Simulation summary

[r²SCAN+D4] Ag₂HgI₄ (P4̄2m): formation energy per atom = -0.31 eV atom⁻¹
[DFT (r2SCAN)] Ag₂O₆PV (C2/m): mean atomic volume = 12.2 Å³/atom; vs lab value: volume 12.33 Å³/atom (diffraction)
[r²SCAN+rVV10] 2H-NbS₂ (P6₃/mmc): mean atomic volume = 19.6 Å³/atom
[DFT (r2SCAN)] Ag₂Al₃PdY₃ (P6̄2m): crystallographic density Dx = 5.92 g/cm3, cohesive energy = 4.27 eV atom⁻¹, density of states at the Fermi level = 0.653 per eV per atom